Compound; Space group; Case; Functional; Mean atomic volume [Å3/atom]; experiment
La3InS6; R3; -; r2SCAN meta-GGA; 27.7; La3InS6 (P21212): volume = 24.05 Å³/atom (diffraction)
ordered Zr0.5Ti0.5S2; Imma; -; DFT (PBEsol); 20.7; -
beta-K2SO4-type barium orthosilicate; -; -; r2SCAN meta-GGA; 16.0; volume = 15.84 Å³/atom (diffraction)
NiRh2Zn3; P4/mmm; -; BEEF-vdW; 13.5; -
InLa2Zn3Al4; P-4m2; -; DFT-LDA; 19.6; -
zincblende indium(III) nitride; -; +2% [110] uniaxial strain; DFT (PBEsol); 15.5; unstrained InN (P63mc): volume = 15.39 Å³/atom (diffraction)
HfNiGe; Pnma; -; DFT (PBEsol); 14.9; -
Na3HgF6; R3; under 4 GPa; optPBE-vdW; 13.8; -